crystal & symmetry & theory & remark & energy of formation [eV per atom] & experiment \\
\hline
monoclinic Pt-Cu-Al compound PtCu$_{6}$Al$_{7}$ & P2/m & vdW-DF & doubtful: it includes the strain energy of another functional's geometry & -0.24 & - \\
cubic TiS$_{2}$ (titanium sulfide) & Pa-3 & HSE06+D3(BJ) & doubtful: it includes the strain energy of another functional's geometry & -1.22 & TiS2 (P-3m1): formation enthalpy -407 kJ/mol, or -1.406 eV/atom (powder, thermochemical tables of Kubaschewski et al.) \\
hexagonal Nb-Cu-Ni compound Nb$_{2}$Cu$_{3}$Ni & P6$_{3}$/mmc & MACE-MPA-0 (machine-learned potential) & - & 0.00 & - \\
cubic NiZnC$_{6}$N$_{6}$ & Fm-3m & MACE-MPA-0 (machine-learned potential) & - & 0.37 & - \\
tetragonal SrNi$_{2}$SiGe & I4mm & DFT (LDA) & doubtful: it includes the strain energy of another functional's geometry & -0.61 & - \\
monoclinic PdTeI$_{2}$ & P2$_{1}$/m & r2SCAN+D3(BJ) & - & -0.45 & - \\
monoclinic SnMoSe$_{3}$Te & Pm & r2SCAN+rVV10 & - & -0.23 & - \\
trigonal Rb$_{3}$K$_{3}$Cd$_{6}$AsP$_{5}$ & P31m & MS0 & doubtful: it includes the strain energy of another functional's geometry & -0.38 & - \\
PtFePdNi & P2/m & SevenNet-0 (machine-learned potential) & - & -0.05 & - \\
rhombohedral Mg$_{2}$LaTaO$_{6}$ (magnesium lanthanum tantalum oxide) & R-3 & DFT-PBEsol & - & -2.93 & - \\
rhombohedral InGeP & R3m & DFT-HSE06 & doubtful: it includes the strain energy of another functional's geometry & 0.09 & - \\
monoclinic SrCa$_{5}$Te$_{6}$ (strontium calcium telluride) & C2/m & DFT-HSE06 & doubtful: it includes the strain energy of another functional's geometry & -1.85 & - \\